Calculated properties

Compound, Space group, observed, Functional, Mean plasma energy ħω_p [eV]
NiBe, Pm-3m, -, "r2SCAN, from the Fermi surface", 6.59
ThFeAl4, "Cmcm, #63", -, "r2SCAN, from the Fermi surface", 3.08
Co4Ga3Ge, "Im-3m, #229", -, "r2SCAN, from the Fermi surface", 4.49
Hf4SiC2, "Cmcm, #63", -, "r2SCAN, from the Fermi surface", 3.50
ScHf6N8, "Fm-3m, #225", -, "r2SCAN, from the Fermi surface", 5.43
La2Ni4ZnGe3, "P-4m2, #115", -, "r2SCAN, from the Fermi surface", 3.78
Mn2Co3Si, P-3m1, -, "r2SCAN, from the Fermi surface", 3.58
fcc copper, -, plasma energy = 8.76 eV (Drude fit to optical data), "r2SCAN, from the Fermi surface", 9.25
Mn3Al5, "P4/mmm, #123", -, "r2SCAN, from the Fermi surface", 3.57
L10 manganese aluminum, -, -, "r2SCAN, from the Fermi surface", 4.15
Hf2NiAl3, "P63/mmc, #194", -, "r2SCAN, from the Fermi surface", 3.18
HoCoGe, "Pnma, #62", -, "r2SCAN, from the Fermi surface", 2.12
ErNiAl4, "Cmcm, #63", -, "r2SCAN, from the Fermi surface", 4.45
Ni3Cu2Al, "P4mm, #99", -, "r2SCAN, from the Fermi surface", 3.50
MnRh5Zn6, Immm, -, "r2SCAN, from the Fermi surface", 4.18
B2 ScRh, Pm-3m, -, "r2SCAN, from the Fermi surface", 4.55
L21 Co2CrAl, -, -, "r2SCAN, from the Fermi surface", 2.87
CeCuAl, "P-62m, #189", -, "r2SCAN, from the Fermi surface", 2.13
PtAl5, "I4/mcm, #140", -, "r2SCAN, from the Fermi surface", 4.05
Ti5VRh6, "Immm, #71", -, "r2SCAN, from the Fermi surface", 2.76
Ca2Rh12Ge7, "P-6, #174", -, "r2SCAN, from the Fermi surface", 1.98
nickel monosilicide, "Pmmn, #59", NiSi (Pnma): plasma energy = 3.8 eV (Drude fit to optical constants), "r2SCAN, from the Fermi surface", 5.04
Sc2Rh3In, "P-3m1, #164", -, "r2SCAN, from the Fermi surface", 2.14
ScV2Al20, "Fd-3m, #227", -, "r2SCAN, from the Fermi surface", 2.61